DFT results

## HfMo₂CN₂ (P-3m1)
MACE-MPA-0 (machine-learned potential) results
remark: without LO-TO splitting
maximum zone-center phonon frequency (no LO-TO splitting): 475 1/cm

## CoNi₂RhAl₄ (Pmmm)
SevenNet-l3i5 (machine-learned potential) results
remark: without LO-TO splitting
maximum zone-center phonon frequency (no LO-TO splitting): 355 1/cm

## Ge₃Si₅ (Amm2), (100) in-plane biaxial strain of -2%
DFT-PBEsol results
remark: without LO-TO splitting
maximum zone-center phonon frequency (no LO-TO splitting): 505 1/cm

## CdSc₂O₄ (I-4)
SevenNet-l3i5 (machine-learned potential) results
remark: without LO-TO splitting
maximum zone-center phonon frequency (no LO-TO splitting): 667 1/cm

## BePbS₂ (P4/mmm)
PET-OMat-S (machine-learned potential) results
remark: without LO-TO splitting
maximum zone-center phonon frequency (no LO-TO splitting): 262 1/cm

## WV3C4 (P-3m1)
GFN1-xTB (tight binding) results
remark: without LO-TO splitting
maximum zone-center phonon frequency (no LO-TO splitting): 582 1/cm

## ZnSe (zinc(II) selenide) (F-43m), same cell size and shape as ZnS
DFT-PBEsol results
remark: without LO-TO splitting
maximum zone-center phonon frequency (no LO-TO splitting): 270 1/cm
lab value: unstrained ZnSe (zinc blende, F-43m): highest zone-centre phonon = 205 cm⁻¹ (powder, 300 K, Raman scattering)

## Ta₃C₂ (R3m)
DFT-PBE results
remark: without LO-TO splitting
maximum zone-center phonon frequency (no LO-TO splitting): 648 1/cm

## BaPbZr₂O₆ (Pmm2)
MACE-MPA-0+D3(BJ) (machine-learned potential) results
remark: without LO-TO splitting
maximum zone-center phonon frequency (no LO-TO splitting): 712 1/cm

## WMoS₂Te₂ (P-6m2), uniaxially strained by +1% along [0001]
PET-OMAD-S+D3(BJ) (machine-learned potential) results
remark: without LO-TO splitting
maximum zone-center phonon frequency (no LO-TO splitting): 426 1/cm

## Al2AsP (P-4m2), on the lattice of Ga2AsP
DFT-PBEsol results
remark: without LO-TO splitting
maximum zone-center phonon frequency (no LO-TO splitting): 411 1/cm

## InGaN2 (P-4m2)
PBE+D3(BJ) results
remark: without LO-TO splitting
maximum zone-center phonon frequency (no LO-TO splitting): 606 1/cm

## GeSi3 (P3m1)
DFT-PBEsol results
remark: without LO-TO splitting
maximum zone-center phonon frequency (no LO-TO splitting): 490 1/cm
lab value: Si0.75Ge0.25 (diamond-type random alloy, Fd-3m): highest zone-centre phonon = 502 cm⁻¹ (film, 300 K, Raman scattering)

## Sc₂AlN₃ (Immm), (001) in-plane biaxial strain of -3%
DFT (r2SCAN) results
remark: without LO-TO splitting
maximum zone-center phonon frequency (no LO-TO splitting): 667 1/cm

## SiI4 (P-43m)
DFT (LDA) results
remark: without LO-TO splitting
maximum zone-center phonon frequency (no LO-TO splitting): 382 1/cm

## WMoSeTe₃ (P3m1), under an applied pressure of 3 GPa
rev-vdW-DF2 results
remark: without LO-TO splitting
maximum zone-center phonon frequency (no LO-TO splitting): 315 1/cm